Simulation summary

GGA-PBEsol gives fluorite-type CuAl2 (110) (slab thickness = 10.1 Å) a mean distance to the nearest neighbour of 2.474 Å, a distance between the film's outermost nuclei of 8.100 Å and a shortest distance between two atoms of 2.466 Å.
PBE+D3 gives a sheet of Ga6Te3Se2S (remark: doubtful: the cell and its end members may not have kept one structure) an energy of mixing from Ga2TeSe and Ga2TeS as such sheets of -1.794 meV/atom.
r²SCAN predicts that the (0001) surface of Zr3Al (P63/mmc) (10.0 Å film) has a mean distance to the nearest neighbour of 2.981 Å, a distance between the film's outermost nuclei of 7.455 Å and a shortest distance between two atoms of 2.978 Å.
vdW-DF-cx gives an ultrathin sheet of monoclinic titanium tin selenide TiSnSe4 (C2/m, No. 12) (1-layer slab) a density of states within about 0.2 eV of the Fermi level of 0.210 states/eV per atom.
GGA-PBEsol predicts that Bi2O2Se (I4/mmm) has a lattice constant a of 3.874 Å, a lattice constant c of 12.15 Å, a density of 9.635 g/cm³, a mean distance to the nearest neighbour of 2.504 Å and a shortest distance between two atoms of 2.315 Å. Experimentally, it has a = 3.88, c = 12.16 Å (tetragonal layered).
HSE predicts that orthorhombic ordered InBr0.5I0.5 (110) (Amm2, No. 38) (slab thickness = 9.8 Å) has an electron affinity of 3.23 eV.
PET-OMAD-S (machine-learned potential) gives hexagonal titanium molybdenum nitride TiMoN2 (P-6m2, No. 187) a volume of 9.5 Å³/atom.
PET-OMAD-S+D3(BJ) (machine-learned potential) gives Y5InN6 (C2/m) a shear modulus (Hill average) of 108.9 GPa, a Young's modulus (Hill average) of 269.2 GPa and a highest zone-centre vibration of the computed cell of 585.9 cm⁻¹.
r²SCAN gives a neutral carbon vacancy (V_C) in Nb2CAs MAX phase (32-atom cell, chemical potentials of the pure elements) a formation energy of 1.99 eV.
revPBE gives trigonal ordered W0.5Mo0.5Al5 (P312, No. 149) a density of states within about 0.4 eV of the Fermi level of 0.190 states/eV per atom.
GGA-PBE predicts that neutral interstitial arsenic (As_i) in zinc blende InAs (F-43m, No. 216) (supercell of 32 atoms, under indium-rich conditions) has a formation energy of 2.99 eV.
PBE+D3(BJ) predicts that rhombohedral ordered AlP0.5As0.5 (11-20) (R3m, No. 160) (slab thickness = 7.9 Å) has a calculated band gap of 1.31 eV.
GGA-PBE predicts that an ultrathin sheet of ordered CrSiTe2.5S0.5 has a largest spin moment on one atom of 2.898 μB.
r²SCAN predicts that an ultrathin sheet of orthorhombic molybdenum rhenium sulfide MoReS4 (Pmmn, No. 59) (2 ML) has a work function of 4.52 eV.
rev-vdW-DF2 gives an ultrathin sheet of alpha-TiCl3 (1-layer slab) a density of states within about 0.2 eV of the Fermi level of 0.702 states/eV per atom, a spin polarisation near the Fermi level of 99.94 % and a largest spin moment on one atom of 0.834 μB.
r²SCAN gives rhombohedral lead tin telluride Pb4SnTe5 (R-3m, No. 166) a lattice constant a of 4.597 Å and a lattice constant c of 56.38 Å.
rev-vdW-DF2 predicts that arsenic incorporated on the selenium sublattice (As_Se) in hexagonal ordered AlTe0.5Se0.5 (P63mc, No. 186) (1-in-8 replacement) (remark: doubtful: the moment doesn't fit the electron count, so bands are partly filled on this k-mesh) has a net spin moment of the cell of 0.556 μB and a largest spin moment on one atom of 0.060 μB.
HSE06@PBE predicts that the (11-20) surface of GaAlP2 (R3m) (7.8 Å film) has an ionization energy of 6.02 eV.
GGA-PBEsol predicts that cubic Fe (111) (Fm-3m, No. 225) (slab thickness = 9.8 Å) (remark: doubtful) has a density of states within about 0.2 eV of the Fermi level of 1.783 states/eV per atom.
GGA-PBEsol gives a neutral Y vacancy (site 2 of 2) in Y2TaNbO8 (C2) (24-atom cell) (remark: doubtful: the moment doesn't fit the electron count, so bands are partly filled on this k-mesh) a net spin moment of the cell of 1.573 μB and a largest spin moment on one atom of 0.199 μB.
GGA-PBE predicts that a neutral oxygen vacancy (V_O) (next to 2 Co) in tetragonal strontium cobalt oxide Sr2Co2O5 (P4/mmm, No. 123) (36-site supercell) has a mean outward shift of the defect site's first shell of neighbours of 0.046 Å and a largest shift of a host atom of 0.149 Å.
LDA predicts that orthorhombic Ge2N2O (010) (Cmc21, No. 36) (slab thickness = 11.6 Å) has a calculated band gap of 1.75 eV.
PET-OMat-S (machine-learned potential) gives cubic In (Im-3m, No. 229) a volume of 27.7 Å³/atom. When In (I4/mmm) is measured, the volume is 25.49 Å³/atom (diffraction).
GGA-PBEsol predicts that monoclinic AlGa3N3P (010) (Cm, No. 8) (slab thickness = 8.3 Å) has a surface energy of 0.89 J/m2.
GGA-PBE predicts that rhombohedral ZnK4CSe (11-20) (R3m, No. 160) (slab thickness = 13.8 Å) (remark: doubtful) has a work function of 2.44 eV.
rSCAN gives an ultrathin sheet of Bi2Sb4Te5Se4 (remark: doubtful) an ionization energy of 5.50 eV.
AM05 gives Na2O (Fm-3m) a calculated band gap of 2.07 eV.
rSCAN gives Cu2AgTeS3Cl (Cm) (remark: doubtful: it includes the strain energy of another functional's geometry) an energy of mixing from Cu3TeS3Cl and Ag3TeS3Cl in the R3m structure of -2.364 meV/atom.
PET-OMat-S (machine-learned potential) gives arsenic incorporated on the carbon sublattice (As_C) (next to 4 Si) in tetragonal ordered Si0.5Ge0.5C (P-4m2, No. 115) (1-in-16 replacement) a substitution energy of 2.56 eV.
SevenNet-0 (machine-learned potential) predicts that Ga substituting for Sn in SnGeSi6 (P-42m) (1 in 4) has a substitution energy of -0.28 eV.
r²SCAN+D3(BJ) gives rock salt NaF a longitudinal speed of sound in a polycrystal of 6.037 km/s, a transverse speed of sound in a polycrystal of 3.555 km/s and an elastic Debye temperature of 512.3 K. As measured, it has a longitudinal speed of sound of 5.666 km/s (isotropic speed), a transverse speed of sound of 3.323 km/s (NaCl structure, polycrystal, derived from elastic constants and density, VRH average) and a Debye temperature of 492 K (NaCl structure, from elastic constants, near 0 K).
r²SCAN predicts that monoclinic indium gallium antimonide In2GaSb3 (Cc, No. 9) has a lattice constant a of 13.56 Å, a lattice constant b of 7.831 Å, a lattice constant c of 8.697 Å, a density of 5.582 g/cm³, a mean distance to the nearest neighbour of 2.714 Å and a β of the conventional cell of 121.1 °.